First-principles data

Q: What does PBE+D2 give for cubic Al3ScN4 (P-43m, #215) (remark: doubtful: it includes the strain energy of another functional's geometry)?
A: The E_f is -1.50 eV per atom.

Q: What does MACE-MPA-0+D3(BJ) (machine-learned potential) give for La4N2O3 (Pnnm)?
A: The lowest zone-center optical phonon frequency (negative if imaginary) is 18.45 cm-1.

Task: estimate the DFT-r2SCAN result for In2Ga3AlAs6 (P1) (-1.2% biaxial strain in the (001) plane).
Answer: calculated minimum vertical band gap 0.747 eV

Q: What does DFT-PBE give for orthorhombic TaCuO3 (Cmcm, #63)?
A: The E_f is -1.96 eV per atom.

Q: What does MACE-MPA-0+D3(BJ) (machine-learned potential) give for tetragonal GaYN2 (P-4m2, #115)?
A: The elastic constant C44 is 29.35 GPa.

Q: What does DFT-r2SCAN give for SnGe (F-43m) (at 4 GPa)?
A: The bulk modulus is 73 GPa.

Q: What does DFT-PBE give for CsCrP2Te7 (C2) (-2% uniaxial strain along [100])?
A: The d_max from Cr to its first coordination shell is 2.748 angstrom and the mean ε_trans is 0.714 %.

Q: What does SevenNet-l3i5 (machine-learned potential) give for tetragonal CoMoSi4 (P4/mmm, #123)?
A: The lowest zone-center optical phonon frequency (negative if imaginary) is 173.5 cm-1.

Task: estimate the DFT-PBEsol result for NbTa2MoC4 (Cmm2).
Answer: average DOS within approximately ±0.2 eV of the Fermi level 0.684 states/eV per atom

Q: What does DFT-PBEsol give for tetragonal MnMg6LiO8 (P4/mmm, #123) (under biaxial strain of -1% in the (100) plane)?
A: The atomic volume is 9.1 Å³/atom.

Task: estimate the DFT-PBEsol result for beta-Pd3Mg (remark: doubtful).
Answer: avg. Fermi velocity vF 3.430 10⁵ m/s

Task: estimate the DFT-HSE06 result for B3 zinc oxide (under biaxial strain of +3% in the (111) plane).
Answer: calculated bandgap energy 2.06 eV
In the lab, unstrained ZnO (zinc blende, F-43m) shows a band gap of 3.27 eV.

Task: estimate the PBE+U result for orthorhombic CrWSr2O6 (Fmmm, #69).
Answer: atomic volume 12.8 Å³/atom

Q: What does DFT-PBE give for In2Ga3PSb4 (R3m) (-1% biaxial strain in the (10-10) plane)?
A: The atomic volume is 30.3 Å³/atom.

Q: What does DFT-r2SCAN give for chalcopyrite ZnSiAs2 (I-42d)?
A: The atomic volume is 21.5 Å³/atom.

Task: estimate the DFT-PBEsol result for tetragonal PdCs2I6 (I4/mmm, #139) (under biaxial strain of +0.5% in the (001) plane) (remark: without LO-TO splitting).
Answer: top zone-centre optical mode 210 cm-1

Task: estimate the DFT-PBE result for TaO2F (P42/mmc) (at 6 GPa) (remark: doubtful).
Answer: electron effective mass m* 0.55 m₀

Q: What does DFT-PBE give for rhombohedral Mn3SeO6 (R3, #146) (lattice fixed to that of Mn3WO6)?
A: The magnetic moment per atom is 0.70 μB/atom.

Q: What does HSE06@PBE give for tetragonal NbTaLi2O6 (P4/m, #83) (at a pressure of 6 GPa)?
A: The calculated minimum vertical band gap is 4.169 eV.

Task: estimate the MACE-MPA-0 (machine-learned potential) result for LiNbO3-type zinc metastannate (R3c, #161) (under uniaxial strain of +1% in the [11-20] direction).
Answer: energy difference ΔE with respect to the unstrained lattice 0.746 meV atom⁻¹ and tension-positive uniaxial stress 2.056 GPa

Q: What does rigid-ion Morse (force field) give for monoclinic Al3ScO6 (Cm, #8) (under biaxial strain of +0.5% in the (100) plane)?
A: The atomic volume is 9.9 Å³/atom.

Task: estimate the SevenNet-l3i5 (machine-learned potential) result for trigonal SnGe2S3 (P3m1, #156) (remark: doubtful: it relaxed to a cell whose proportions differ from the given one's by over 8%; without LO-TO splitting).
Answer: top zone-centre optical mode 281 cm-1

Task: estimate the DFT-r2SCAN result for monoclinic Cd4CaBaSb4 (P2/m, #10) (under uniaxial strain of +4.5% in the [010] direction) (remark: doubtful).
Answer: average DOS within approximately ±0.2 eV of the Fermi level 0.022 states/eV per atom

Task: estimate the TPSS result for hexagonal lanthanum oxide (P-3m1, #164) (remark: doubtful).
Answer: reciprocal of the direction-averaged inverse hole effective mass 2.010 m₀

Task: estimate the DFT-r2SCAN result for trigonal Hg4Se3Te (P3m1, #156).
Answer: elastic constant C44 10.92 GPa, Poisson's ratio (Voigt–Reuss–Hill average) 0.374, polycrystalline longitudinal elastic wave velocity vl 2.855 km/s, polycrystalline shear wave velocity 1.281 km/s and θD^el 136.9 K

Task: estimate the PBE+D3(BJ) result for trigonal Mo2W2Se7Te (P3m1, #156).
Answer: reciprocal of the direction-averaged inverse hole effective mass 1.308 m₀

Q: What does DFT (LDA) give for trigonal Bi2SnPb (P3m1, #156) (under biaxial strain of +1.5% in the (0001) plane) (remark: doubtful)?
A: The avg. Fermi velocity vF is 5.410 10⁵ m/s.

Q: What does PW91 give for cubic Bi3Ba4 (I-43d, #220) (under biaxial strain of -1.5% in the (111) plane)?
A: The calculated bandgap energy is 0.00 eV.

Task: estimate the rSCAN result for tetragonal Ga2Nb3 (P4/mbm, #127).
Answer: atomic volume 16.7 Å³/atom
Measurements on it find a volume of 16.77 Å³/atom (diffraction).

Task: estimate the RPBE result for monoclinic SnPb2SeTe2 (Cm, #8) (under biaxial strain of -0.75% in the (100) plane).
Answer: calculated minimum vertical band gap 0.303 eV

Task: estimate the DFT-PBEsol result for orthorhombic ZnHgCdTe3 (Imm2, #44) (under biaxial strain of -1.5% in the (001) plane).
Answer: atomic volume 31.6 Å³/atom

Task: estimate the DFT-r2SCAN result for orthorhombic ScAuF4 (Cmmm, #65).
Answer: calculated minimum vertical band gap 1.372 eV